Computed values

When the (110) surface of Heusler DyAu2In (4.9 Å thick) is calculated with HSE06, the net moment is 1.28 μB/atom.
We ran optB88-vdW on Hf_Ca in CaWO4 (calcium wolframate) [C2/c] (substituted fraction x = 1/4) (remark: doubtful: the moment doesn't fit the electron count, so bands are partly filled on this k-mesh) and found that its net spin moment of the cell is 1.11 μB and its largest spin moment on one atom is 0.772 μB.
We ran LDA on Sb_Sn (site 4 of 5) in Sn5Ge3Si4 [P3m1] (with 20% antimony) and found that its calculated gap between filled and empty levels is 0.000 eV.
When the (100) surface of BaNiGa3 [I4mm] (8.8 Å thick) is calculated with HSE06 (remark: doubtful: it includes the strain energy of another functional's geometry), the surface energy is 0.78 J/m2.
We ran r²SCAN on Be substituting for Al (site 1 of 2) in D022 NbAl3 [I4/mmm] (6.67% Be) and found that its density of states within about 0.4 eV of the Fermi level is 0.225 states/eV per atom.
When the (001) surface of V8Mo3 [C2/m] (11.3 Å thick) is calculated with r²SCAN, the work function is 4.00 eV.
We ran WC on CoRhNi4Si6 [I4/mmm] and found that its density of states within about 0.4 eV of the Fermi level is 0.500 states/eV per atom.
When Br substituting for Te (8-fold site) in Ni6SbTe2 [I4mm] (1 in 8) is calculated with HSE06, the density of states within about 0.4 eV of the Fermi level is 0.444 states/eV per atom.
When Mn2Cr3AlSe8 [R-3m] is calculated with HSE06, the energy of formation is -0.98 eV/atom.
We ran GGA-PBEsol on Cr_Mg in akimotoite (magnesium metasilicate) [R-3] (substituted fraction x = 1/8) and found that its net spin moment of the cell is 4 μB and its largest spin moment on one atom is 3.239 μB.
When the (010) surface of Nb2Ni2GeSi [Pmc2_1] (14.2 Å thick) is calculated with r²SCAN+rVV10, the density of states within about 0.2 eV of the Fermi level is 0.742 states/eV per atom.
When Sb_S (next to 3 Cd and 1 Hg) in Cd5HgS2Se4 [P3] (with 16.7% antimony) is calculated with RS-DDH (remark: doubtful: the k-mesh, or the interpolation on it, may be too coarse), the calculated widest gap near the Fermi level is 0.523 eV and the calculated gap between filled and empty levels is 0.523 eV.
When the (001) surface of K2NiF4-type calcium orthosilicate (5.8 Å thick) is calculated with r²SCAN, the electron affinity is 0.70 eV.
We ran PET-MAD-S 1.6 (machine-learned potential) on Ca2Pd6Sn [P-3m1] (remark: without LO-TO splitting) and found that its top optical phonon is 239 cm-1.
We ran r²SCAN on neutral V_Cu in K3CuC4N4 [R3c] (vs. pure elements, 48 atoms/cell) and found that its defect formation energy is 4.16 eV.
When the (100) surface of KAuCl2 [C2/m] (8.1 Å thick) is calculated with WC, the calculated smallest direct gap is 3.925 eV.
When NpCuPO [P4/nmm] is calculated with PBEsol+U+D3(BJ), the net moment is 0.83 μB/atom.
We ran SevenNet-0 (machine-learned potential) on Bi2SeO6 [Ccce] (remark: without LO-TO splitting) and found that its top optical phonon is 796 cm-1.
We ran PET-OMAD-S (machine-learned potential) on Ta_Hf in HfTiCu3 [P4/nmm] (substituted fraction x = 1/8) and found that its substitution energy is 0.81 eV.
When the (110) surface of MgAu5Cu4 [P4/mmm] (9.0 Å film) is calculated with HSE06 (remark: doubtful), the density of states within about 0.2 eV of the Fermi level is 0.180 states/eV per atom.
We ran HISS on the (001) surface of Cu2Al [I41/amd] (11.1 Å film) (remark: doubtful: it includes the strain energy of another functional's geometry) and found that its surface energy is 1.50 J/m2.
We ran r²SCAN on In4Ga2SbP5 [C2/m] and found that its mean distance from Sb to its 6 nearest neighbours is 2.944 Å and its mean distance from P to its 6 nearest neighbours is 2.713 Å.
When the (10-11) surface of Ta7Ir6 [R-3m] (8.9 Å film) is calculated with GGA-PBEsol, the calculated band gap is 0.00 eV.
We ran r²SCAN+SOC on the (10-11) surface of β-tantalum heminitride (10.0 Å thick) and found that its work function is 3.65 eV.
We ran HSE06+D3(BJ) on a two-dimensional structure of HfSn2S4Se2 [C2/m] (1-layer) (remark: doubtful: the result may have an error that comes from the set-up or the analysis) and found that its mean electron mass is 0.98 m_e.
We ran GGA-PBEsol on neutral V_P (site 2 of 2) in B4P2AsSb [R3m] (vs. pure elements, 72 atoms/cell) and found that its defect formation energy is 5.67 eV.
When BiTaO4 [P-1] is calculated with AM05, the calculated widest gap near the Fermi level is 2.982 eV and the calculated gap between filled and empty levels is 2.982 eV. Measurements on it find a band gap of 3.06 eV (powder, UV-vis diffuse reflectance).
When the (11-20) surface of Nb4CuGaC2 [P-6m2] (6.2 Å film) is calculated with MACE-MPA-0 (machine-learned potential), the surface energy is 1.98 J/m2.
We ran TM on the (010) surface of Co4Ni [Immm] (7.0 Å thick) and found that its work function is 4.69 eV.
We ran LDA on Rb2NiS2 [Immm] (remark: doubtful: it includes the strain energy of another functional's geometry) and found that its energy of formation is -0.92 eV/atom.
When neutral V_La (site 2 of 2) in La5GaTe8 [I-4] (vs. pure elements, 28 atoms/cell) is calculated with LDA (remark: doubtful: it includes the strain energy of another functional's geometry), the defect formation energy is 5.43 eV.
When the (101) surface of Cu2ZrF8 [I422] (14.1 Å thick) is calculated with GGA-PBEsol, the surface energy is 0.42 J/m2.